compound & space group & system & theory & remark & result & experiment \\
\hline
(100) Co$_2$NiSi$_6$ surface & I4/mmm & 5.6 Å thick layer & r2SCAN+rVV10 & doubtful: the cells may differ in a second way, such as a distortion that only some of them made, so their differences needn't come from the stated change & work function Φ 4.92 eV & - \\
InCu7O4 & P2/m & - & DFT (PBE) & - & length of lattice vector a 4.421 Å; length of lattice vector b 5.939 Å; c-axis lattice parameter 6.834 Å & - \\
(010) marcasite-type RuSb$_2$ surface & - & 16.7 Å thick layer & HSE06 hybrid DFT & doubtful: the step to a band edge, which was taken from another method's bands, may not hold here & EA 4.72 eV & - \\
(110) TiCu surface & P4/mmm & 3.7 Å thick layer & DFT (PBEsol) & - & near-Fermi-level density of states (DOS, window half-width ≈ 0.2 eV) 1.492 states/eV per atom & - \\
monoclinic La4SeSO12 & C2, #5 & - & HSE06@PBE & - & calculated band-gap energy 5.63 eV & - \\
Sb6STe8 & P-1 & neutral Sb vacancy (next to 6 Te), 30-atom cell, from the pure elements & r2SCAN+D3(BJ) & doubtful: it includes the strain energy of another functional's geometry & energy of formation 1.19 eV & - \\
BaScO2I & C2/c & Te substituting for I, 1 in 6 & r2SCAN meta-GGA & doubtful: it includes the strain energy of another functional's geometry & ΔE$_{sub}$ 2.29 eV & - \\
(110) Sc$_2$GaN$_3$ surface & I4/mmm & 8.8 Å thick layer & DFT (PBEsol) & - & average nearest-neighbor distance 2.127 Å; separation of the film's two opposite outermost atomic planes 6.596 Å; minimum nearest-neighbour distance 2.071 Å & - \\
Mg3ZnO4 & R-3m & neutral Mg vacancy (site 2 of 2), 32-atom cell & DFT (PBEsol) & doubtful: the moment doesn't fit the electron count, so bands are partly filled on this k-mesh & cell spin magnetic moment 1.842 Bohr magnetons; largest on-site spin moment 0.181 Bohr magnetons & - \\
Ni$_2$GeSi & Pmc2$_1$ & - & DFT (PBE) & - & cell volume per atom 13.0 Å3/atom & - \\
(001) rock-salt SnSe surface & - & 6.0 Å thick layer & RPBE & - & EA 3.26 eV & SnSe (orthorhombic (GeS-type, Pnma)): electron affinity = 4.03 eV ((100) face, photoemission plus optical absorption) \\
Si$_4$GeC$_3$ & P$\bar{4}$3m & neutral germanium antisite on the silicon site (Ge$_\text{Si}$), vs. pure elements, 32 atoms/cell & SCAN & doubtful: it includes the strain energy of another functional's geometry & energy of formation 0.86 eV & - \\
TiVGe$_4$ & F222 & - & SevenNet-l3i5 (machine-learned potential) & - & heat of formation -0.28 eV atom⁻¹ & - \\
TiCoSi4 & Amm2 & - & DFT (PBEsol) & - & heat of formation -0.37 eV atom⁻¹ & - \\
SnSb2S2Te2 & R-3m & (10-11) surface, 10.6 Å film & r2SCAN meta-GGA & - & IP 4.44 eV & - \\
(100) rutile-type ZrO$_2$ surface & - & 7.4 Å thick layer & r2SCAN meta-GGA & - & EA 3.81 eV & ZrO2 (phase not stated): electron affinity = 2.5 eV \\
RuNiSi2 & P4/mmm & (110) surface, 4.1 Å film & DFT (PBEsol) & - & average nearest-neighbor distance 2.402 Å; separation of the film's two opposite outermost atomic planes 2.069 Å; minimum nearest-neighbour distance 2.382 Å & - \\
In4GaP5 & Imm2 & Se substituting for P (next to 4 In), 20% Se & r2SCAN meta-GGA & - & length of lattice vector a 4.186 Å; length of lattice vector b 21.11 Å; c-axis lattice parameter 5.853 Å; average of the 4 shortest interatomic distances from the doping site 2.738 Å; ΔV$_{atom}$/V$_{atom}$ 5.352 % & - \\
(010) Sc$_2$InAlN$_4$ surface & C2/m & 4.8 Å thick layer & DFT (PBE) & - & average nearest-neighbor distance 2.030 Å; separation of the film's two opposite outermost atomic planes 3.192 Å; minimum nearest-neighbour distance 1.870 Å & - \\
PbSbAsO$_6$ & P312 & - & GW (G₀W₀@PBE) & - & calculated band-gap energy 3.63 eV & - \\
Ga$_2$SeS & - & selenium-site chlorine (Cl$_\text{Se}$) in a sheet, 1/8 substitution & DFT (PBE) & - & vertical distance between the top and bottom atoms 4.953 Å & - \\
Ge5SiP6 & Cm & - & PBE+D3(BJ) & doubtful: the gap is so narrow that the bands may be inverted & CBM effective mass 0.28 m_0 & - \\
MgZnCl$_4$ & - & freestanding sheet & DFT (PBE) & - & IP 7.95 eV & - \\
In$_4$PAs$_3$ & Pm & - & r2SCAN meta-GGA & - & hole eff. mass (directional harmonic avg.) 0.076 m_0; modulus of rigidity (Hill average) 29.76 GPa; VRH-averaged elastic modulus E 76.62 GPa; ν$_{VRH}$ 0.288; Vickers hardness (empirical model) 4.493 GPa; v$_L$ (polycrystal) 4.321 km/s & - \\